* In2TeSe2 (space group R-3m, no. 166): r2SCAN+rVV10 average volume per atom 27 Å^3/atom
* Li3NbO4 (space group C2): DFT (r2SCAN) average volume per atom 9 Å^3/atom [expt.: Li3NbO4 (C2/m): volume 9.48 Å³/atom (300 K, diffraction)]
* CeMo2P2 (space group I4/mmm, no. 139): DFT (PBE) average volume per atom 18 Å^3/atom
* NaTaO3 (space group Imma): r2SCAN+rVV10 average volume per atom 12 Å^3/atom [expt.: NaTaO3 (Pnma): volume 11.74 Å³/atom (diffraction)]
* Cs2CaF4 (space group I4/mmm): DFT (r2SCAN) average volume per atom 21 Å^3/atom
* CaLa2GeCl4 (space group P-3m1, no. 164): r2SCAN+rVV10 average volume per atom 29 Å^3/atom
* Li7Sr4Pt4Al8 (space group R-3m, no. 166): DFT (r2SCAN) average volume per atom 22 Å^3/atom
* Ti2Se2S (space group P21/m, no. 11): DFT (r2SCAN) average volume per atom 20 Å^3/atom
* PdCu4Zn2 (space group C2/m, no. 12): DFT (r2SCAN) average volume per atom 13 Å^3/atom
* full-Heusler ScCo2Sn: DFT (r2SCAN) average volume per atom 15 Å^3/atom [expt.: volume 14.81 Å³/atom (diffraction)]
* LiSi2P5 (space group P21/m, no. 11): r2SCAN+rVV10 average volume per atom 20 Å^3/atom
* double perovskite Cs2BiCuCl6: r2SCAN+rVV10 average volume per atom 28 Å^3/atom
* Hf3Zr3TcBi2 (space group P-62m, no. 189): DFT (r2SCAN) average volume per atom 22 Å^3/atom
* Mg3In (space group Fm-3m, no. 225): DFT (PBE) average volume per atom 23 Å^3/atom
* TaO (space group Fm-3m): DFT (r2SCAN) average volume per atom 11 Å^3/atom [expt.: volume 10.50 Å³/atom (diffraction)]
* SrTl2In2 (space group I4/mmm, no. 139): DFT (PBEsol) average volume per atom 30 Å^3/atom